First-principles data

With HISS, we obtain for the (100) surface of ZrRu2Si2 in I4/mmm (6.1 Å film) a calculated energy gap of 0.0 eV.
With HSE06, we obtain for the (100) surface of Ir8Cu in I4/mmm (4.0 Å film) a calculated energy gap of 0.0 eV.
With PBEsol, we obtain for a (11-20) thin film of LaRhGe (ca. 8 Å thick, in the ordered crystal's own setting) a calculated energy gap of 0.0 eV.
With LDA (VWN), we obtain for hexagonal Zr2In in P63/mmc a calculated energy gap of 0.0 eV.
With MGGAC, we obtain for monoclinic Pd8Au2Te in C2/m a calculated energy gap of 0.0 eV.
With PBEsol, we obtain for orthorhombic indium(II) telluride in Pnnm a calculated energy gap of 0.0 eV. When InTe (tetragonal TlSe-type, I4/mcm) is measured, the band gap is 0.4 eV (77 K, scanning tunnelling spectroscopy).
Calculations on the (110) surface of Sn2Zr3Se8 in C2/m (6.7 Å film) with HSE06 yield a calculated energy gap of 1.4 eV.
With sX-LDA, we obtain for a 2D form of trigonal Al2Si2P3Br3 in P31m (3-layer-thick film) a calculated energy gap of 2.6 eV.
Calculations on a tetragonal MgZn2Al2(1 0 0) slab in I4/mmm (11.6 Å thick film) with LDA yield a calculated energy gap of 0.0 eV.
With HSE12s, we obtain for a tetragonal Rh5Pd(1 1 0) slab in P4/mmm (7.6 Å thick film) a calculated energy gap of 0.0 eV.
With HSE06, we obtain for the (110) surface of PtGe2 in Pnnm (16.9 Å film) a calculated energy gap of 0.0 eV. When bulk PtGe2 (Pnnm) is measured, the band gap is 0 eV (metallic, no gap).
With PBEsol, we obtain for the (110) surface of Ti2TaMo3 in P4mm (6.7 Å film) a calculated energy gap of 0.0 eV.
Calculations on rock-salt ThN in Fm-3m with HISS yield a calculated energy gap of 0.0 eV.
With HSE06, we obtain for rhombohedral TiZn6 in R-3m a calculated energy gap of 0.0 eV.
Calculations on triclinic ordered CsAl0.5Ga0.5C2O6 in P-1 with HSE06 yield a calculated energy gap of 6.1 eV.
With HSE06, we obtain for the (110) surface of CaMgGa2 in Fm-3m (12.2 Å film) a calculated energy gap of 0.0 eV.
Calculations on tetragonal LaRhPdP2 in P4/nmm with PBEsol yield a calculated energy gap of 0.0 eV.
Calculations on triclinic Au3Ge2 in P-1 with r2SCAN yield a calculated energy gap of 0.0 eV.
With PBEsol, we obtain for a tetragonal WRu3Al2(1 0 1) slab in P4/mmm (11.4 Å thick film) a calculated energy gap of 0.0 eV.
With HSE06, we obtain for an orthorhombic TiCo2NiSi2(1 0 0) slab in Pmn21 (7.2 Å thick film) a calculated energy gap of 0.0 eV.
Calculations on triclinic Ge2SbAsF10 in P1 with rev-vdW-DF2 yield a calculated energy gap of 4.3 eV.
With r2SCAN, we obtain for a cubic Sc2CoGa(1 1 0) slab in Fm-3m (4.5 Å thick film) (remark: not the ground state) a calculated energy gap of 0.0 eV.
Calculations on Ta2Co6B in Fm-3m with PBEsol+DMFT yield a calculated energy gap of 0.0 eV.
With HSE06, we obtain for the (10-11) surface of Ta7Rh6 in R-3m (8.8 Å film) a calculated energy gap of 0.0 eV.